Simulation summary

[r2SCAN meta-GGA] zinc monosulfide (ZnS) (P6₃mc, hexagonal), at 2.5 GPa: unit-cell parameter a = 3.773 Å, cell parameter along the c axis = 43.15 Å, ρ = 4.259 g cm⁻³, mean nearest-neighbour distance = 2.310 Å, minimum first-shell distance around S = 2.310 Å, maximum first-shell S–neighbour separation r_max = 2.314 Å [experiment: ZnS (wurtzite 2H, P63mc) at ambient pressure: density = 4.09 g/cm³ (X-ray density)]
[rVV10] TiSnS₄ (P3m1, trigonal), biaxially strained by -3% in the (0001) plane (remark: without LO-TO splitting): ω_max(Γ) = 372 cm-1
[TPSSh] GeSi₄C₅ (P3m1, trigonal), lattice parameters set to SnSi₄C₅ values: theoretical Eg^dir = 3.506 eV
[HSE06 hybrid DFT] Ba₃HfZr₂O₉ (P-3m1, trigonal), shear strain of +2.25% between the [0001] and [11-20] directions: theoretical E_gap = 4.8 eV
[PBEsol+SOC] MnCo5Pd2 (I4/mmm): net magnetization = 1.6 Bohr magnetons per atom
[GFN1-xTB (tight binding)] 8H-carborundum (P6₃mc, hexagonal), uniaxially strained by -3% along [1-100]: V/N = 11 Å³/atom [experiment: unstrained SiC (8-layer polytype, P63mc): volume = 10.34 Å³/atom (diffraction)]
[BEEF-vdW] Fe2CoGa (F-43m): net magnetization = 1.4 Bohr magnetons per atom [experiment: Fe2CoGa (L2_1, Fm-3m): saturation moment per atom = 1.27 μB]
[PET-OMAD-S (machine-learned potential)] ScHfP₂ (I4₁/amd, tetragonal): bulk modulus = 129 GPa
[HSE06 hybrid DFT] Zn₂HgAsI₃ (Pm, monoclinic), ε_biax = +2.4% in the (010) plane, all other strains zero: mean nearest-neighbour distance = 2.575 Å, minimum first-shell distance around Hg = 2.511 Å, maximum first-shell Hg–neighbour separation r_max = 2.511 Å
[r2SCAN meta-GGA] CsCl-type ruthenium monosilicide (Pm-3m, cubic), uniaxially strained by -3.6% along [111] (remark: without LO-TO splitting): ω_max(Γ) = 332 cm-1
[GLLB-SC] 1T-hafnium(IV) selenide (P-3m1, trigonal), shear strain of +3% between the [1-100] and [0001] directions: theoretical E_gap = 1.1 eV [experiment: unstrained HfSe2 (P-3m1): band gap = 1.0 eV (295 K, scanning tunnelling spectroscopy)]
[PET-OMAD-S (machine-learned potential)] SrGeSe2 (Cm) (remark: without LO-TO splitting): ω_max(Γ) = 182 cm-1
[DFT (PBEsol)] MgCd3SeTe3 (Amm2): heat of formation = -0.5 eV/atom
[DFT (PBEsol)] Li₂NaInCl₆ (R3, rhombohedral), biaxially strained by -0.8% in the (10-10) plane: V/N = 21 Å³/atom
[r2SCAN meta-GGA] SrO (P63/mmc): energy relative to the rock-salt phase = 86.31 meV per atom
[PET-MAD-S 1.6 (machine-learned potential)] Sn₂Si₃C₃ (Pm, monoclinic), biaxially strained by +0.5% in the (100) plane: energy difference ΔE with respect to the unstrained lattice = 0.381 meV per atom, mean biaxial stress (tension positive) = 0.615 GPa
[HSE06 hybrid DFT] CuAlCl4 (I-4): heat of formation = -1.3 eV/atom
[GW (G0W0@PBE)] CaMg₂Sb₂ (P-3m1, trigonal), at 6 GPa: theoretical E_gap = 1.2 eV
[DFT (PBEsol)] HfTi₃Ta₄Ge₄ (I4mm, tetragonal): heat of formation = -0.5 eV/atom
[PET-OMAD-S (machine-learned potential)] HgAsAlSeTe3 (P1): heat of formation = -0.2 eV/atom
[r2SCAN meta-GGA] VNiSi (Imma, orthorhombic): DOS within ~0.2 eV of EF = 0.748 states/eV per atom, free-carrier plasma energy averaged over all directions = 3.299 eV, mean ρ0 × λ over crystal directions = 12.83 10⁻¹⁶ Ω m²
[HSE06 hybrid DFT] MgPt₂In (Cmcm, orthorhombic): V/N = 17 Å³/atom
[MS0] silver selenogallate (AgGaSe₂) (P-4m2, tetragonal): theoretical E_gap = 0.2 eV [experiment: AgGaSe2 (I-42d): band gap = 1.83 eV]
[WC] Y₃Lu₃Al₂O₂ (Fmmm, orthorhombic): DOS within ~0.4 eV of EF = 0.583 states/eV per atom